## Cs2Mn3S4 (space group #72)
r²SCAN results
V/N: 26.5 Å³ per atom
lab value: volume 26.86 Å³/atom (diffraction)

## CaIr2Zr2 (space group #139)
r²SCAN results
V/N: 22.4 Å³ per atom

## CeN (space group Fm-3m)
r²SCAN results
V/N: 16.4 Å³ per atom
lab value: volume 15.73 Å³/atom (diffraction)

## MgP4 (space group P21/c)
r²SCAN results
V/N: 19.7 Å³ per atom
lab value: volume 19.46 Å³/atom (diffraction)

## tetragonal spinel Cr2CuO4
r2SCAN+U results
V/N: 10.2 Å³ per atom
lab value: volume 10.13 Å³/atom (295 K, diffraction)

## CdH2IN (space group #51)
r2SCAN+rVV10 results
V/N: 18.4 Å³ per atom

## AuLaSb2 (space group #129)
r2SCAN+rVV10 results
V/N: 26.1 Å³ per atom
lab value: volume 25.66 Å³/atom (diffraction)

## Ba8Mn8O23 (space group #38)
r2SCAN+U results
V/N: 13.7 Å³ per atom

## HI3 (space group #14)
r2SCAN+rVV10 results
V/N: 36.4 Å³ per atom

## Ti2Ni2Be15 (space group R-3m)
r²SCAN results
V/N: 9.0 Å³ per atom

## Pr3Au3Bi4 (space group I-43d)
r²SCAN results
V/N: 27.4 Å³ per atom

## CoLaO3 (space group #15)
r2SCANh results
V/N: 11.3 Å³ per atom
lab value: volume 11.11 Å³/atom (diffraction)

## B20 SiTc
r²SCAN results
V/N: 13.3 Å³ per atom

## BeGe2N4Zn (space group #121)
r²SCAN results
V/N: 10.2 Å³ per atom

## scheelite O4ScV
r2SCANh results
V/N: 10.3 Å³ per atom
lab value: O4ScV (I41/amd): volume 11.72 Å³/atom (diffraction)

## N2SrZn2 (space group #164)
HSEsol results
V/N: 13.0 Å³ per atom

## Al2CaO7Sb2 (space group #155)
r²SCAN results
V/N: 15.2 Å³ per atom

## AsCdP (space group #33)
HSE results
V/N: 25.4 Å³ per atom

## Co4Si7Zr4 (space group #139)
r²SCAN results
V/N: 13.9 Å³ per atom

## MgCr2Se4 (space group Fd-3m)
r2SCAN+rVV10 results
V/N: 21.7 Å³ per atom

## CoMgZn (space group #74)
r²SCAN results
V/N: 14.4 Å³ per atom

## Au4In3SbSn2 (space group #156)
r2SCAN+rVV10 results
V/N: 23.4 Å³ per atom

## GaSb3Ti5 (space group #193)
r²SCAN results
V/N: 17.9 Å³ per atom

## Cr2Li2O7 (space group #15)
r²SCAN results
V/N: 12.9 Å³ per atom